{"formula": "P2Te2SeS", "sg": "P-1", "xc": "rev-vdW-DF2", "mean electron effective mass [m_e]": 0.41}
{"formula": "ScW", "sg": "P4/nmm", "xc": "hybrid DFT (HSE06)", "volume [Å³/atom]": 20}
{"formula": "AgBaCaZn", "sg": "Amm2", "xc": "hybrid DFT (HSE06)", "remark": "doubtful: it includes the strain energy of another functional's geometry", "formation energy [eV/atom]": -0.2}
{"formula": "B₄Nb₃", "sg": "Immm", "xc": "HSE12s", "volume [Å³/atom]": 10, "experiment": "volume = 10.97 Å³/atom (diffraction)"}
{"formula": "CsCl2", "sg": "I4/mmm", "case": "-0.5% uniaxial strain along [100]", "xc": "DFT-PBEsol", "remark": "without LO-TO splitting", "highest zone-center phonon frequency [cm-1]": 346}
{"formula": "PdY", "sg": "Cmcm", "xc": "DFT (r2SCAN)", "lattice constant a [Å]": 3.726, "lattice constant b [Å]": 10.46, "lattice constant c [Å]": 4.575, "density [g/cm³]": 7.274, "mean distance to the nearest neighbour [Å]": 2.904, "shortest distance from Pd to its first shell of neighbours [Å]": 2.903}
{"formula": "As₆Ga₇N", "sg": "R3", "case": "in the unit cell of Al₇NAs₆", "xc": "HISS", "computed smallest direct gap [eV]": 1.586}
{"formula": "moncheite (PtTe₂)", "case": "[11̄00], [112̄0] shear strain component = +0.75%", "xc": "HSEsol", "density of states within about 0.2 eV of the Fermi level [states/eV per atom]": 0.309, "mean Fermi velocity [10⁵ m/s]": 5.729, "energy relative to the unstrained cell [meV/atom]": 0.269, "shear stress [GPa]": 0.472}